According to PBE, Th2Hg (I4/mcm) has a volume of 29.8 Å3/atom. As measured, it has a volume of 29.13 Å³/atom (diffraction).
At the PBEsol level, ZrNaRbF₆ (P3m1, no. 156) shows a calculated energy gap of 6.83 eV.
According to PBEsol, GaN: GaN with 1 C, 1 Si and 2 H added, and 1 Ga removed, in charge state +2, structure 1f483f has a net change in energy since the start of -0.36 eV.
At the r2SCAN level, HgPb₂F₆ (Immm, no. 71) shows a net magnetization of 0.00 μB per atom.